Simulation summary

We ran PET-OMat-S+D3(BJ) (machine-learned potential) on In2Al5As7 (space group I-4m2) and found that its minimum optical phonon frequency ω_min at the Γ point (imaginary modes negative) is 41.51 1/cm, its directionally averaged lattice thermal conductivity κ_L at 300 K is 16.75 W/(m K), its κ_L (⊥ c, 300 K) is 21.01 W/(m K) and its average lattice thermal conductivity of the isotopically pure crystal at 300 K is 16.76 W/(m K).
When BaGeP2 (space group I-42d) is calculated with DFT-HSE06, the calculated energy band gap is 1.18 eV.
When Ni3Pd (space group Fmmm) is calculated with r²SCAN+rVV10, the magnetic moment is 0.68 Bohr magnetons per atom. Measurements on Ni0.75Pd0.25 (alloy, Fm-3m) find a saturation moment per atom of 0.59 μB.
When W3Co (space group Pm-3n) (at the lattice parameters of V3Co) is calculated with DFT-HSE06, the calculated energy band gap is 0.00 eV.
We ran DFT-PBEsol on In2SeS (space group P2/m) (remark: doubtful: it relaxed to a cell whose proportions differ from the given one's by over 8%) and found that its formation energy from the elements is -0.49 eV per atom.
When zinc-blende aluminum arsenide (+0.75% (001) biaxial strain) is calculated with SG4, the E(ε) − E(0) is 0.799 meV atom⁻¹ and the mean in-plane stress σ_∥ (positive = tensile) is 0.770 GPa.
We ran DFT-PBEsol on CuBSSe (space group Cc) and found that its calculated smallest valence-to-conduction band gap at the same k-point is 1.288 eV.
When GaAl2As2Sb (space group I-4m2) is calculated with DFT-r2SCAN, the calculated smallest valence-to-conduction band gap at the same k-point is 1.432 eV.